| formula | space group | theory | volume per atom [Å³/atom] | expt. |
|---|---|---|---|---|
| D03 Fe3Co | - | EAM (force field) | 12 | - |
| Na2TaNbO6 (sodium tantalum niobium oxide) | R3 | MACE-MPA-0+D3(BJ) (machine-learned potential) | 12 | - |
| Pb2HfSnO6 (lead hafnium tin oxide) | Pmm2 | MACE-MPA-0+D3(BJ) (machine-learned potential) | 14 | - |
| Cs2Zn2B2As3PO16 | P1 | MACE-MPA-0 (machine-learned potential) | 16 | - |
| SnSiO4 | C2221 | SevenNet-0 (machine-learned potential) | 18 | - |
| Pb2GeSi | Pmm2 | LDA | 29 | - |
| brookite TiO2 | Pbca | PBEsol | 11 | volume = 10.72 Å³/atom (diffraction) |
| InGa2AlO6 (indium gallium aluminum oxide) | P1 | MACE-MPA-0 (machine-learned potential) | 11 | - |
| Ag (elemental silver) | Fm-3m | EAM (force field) | 17 | volume = 16.87 Å³/atom (diffraction) |
| Cd3ZnO4 (cadmium zinc oxide) | Pmmm | r2SCAN | 12 | - |
| Sb4SeS2Te3 | Cm | PBEsol | 28 | - |
| InAlSb2 (indium aluminum antimonide) | P-4m2 | PBEsol | 32 | - |
| InS (indium monosulfide) | R3m | PBE+D3(BJ) | 26 | InS (Pnnm): volume = 23.29 Å³/atom (diffraction) |
| Mn-Fe-Pd-Ni compound MnFePdNi | P4mm | SevenNet-0 (machine-learned potential) | 13 | - |
| Janus SnSSe | P3m1 | PBE+D3(BJ) | 24 | - |
| Ag2Ga2SeS3 | C2 | MACE-MPA-0 (machine-learned potential) | 23 | - |
| Ge (germanium) | I41/amd | GFN1-xTB (tight binding) | 24 | Ge (Fd-3m): volume = 22.63 Å³/atom (diffraction) |
| In3Ga3Se5Te | Cm | MACE-MPA-0+D3(BJ) (machine-learned potential) | 28 | - |
| Au2SO4 | Fddd | PBE+D3(BJ) | 17 | - |
| Pb2ZrHfO6 | I4/m | SevenNet-0 (machine-learned potential) | 14 | - |
| Mn3Fe3SbP2 | P-6 | PBEsol | 12 | - |
| Mo3SeS5 | Cm | PBE+D3(BJ) | 18 | - |
| Pt-Cu compound PtCu5 | P-3m1 | PBEsol | 12 | - |
| α-cristobalite silicon dioxide | P41212 | MACE-MPA-0 (machine-learned potential) | 16 | volume = 14.27 Å³/atom (296 K, diffraction) |